{"formula": "cubic Ru₄PrP₁₂", "sg": "Im3̄", "xc": "r²SCAN+D3", "mean atomic volume [Å³ per atom]": 15.3}
{"formula": "γ-germanium nitride", "case": "at the r2SCAN geometry", "xc": "AFQMC", "remark": "in a supercell of 14 atoms, carried to the infinite crystal by the RPA", "mean atomic volume [Å³ per atom]": 9.9}
{"formula": "tetragonal neodymium tetraboride", "sg": "P4/mbm", "xc": "PBE0", "mean atomic volume [Å³ per atom]": 10.7, "experiment": "volume = 10.56 Å³/atom (diffraction)"}
{"formula": "EuBiW2O9", "sg": "Pnma", "xc": "r²SCANh", "mean atomic volume [Å³ per atom]": 14.0, "experiment": "volume = 13.99 Å³/atom (293 K, diffraction)"}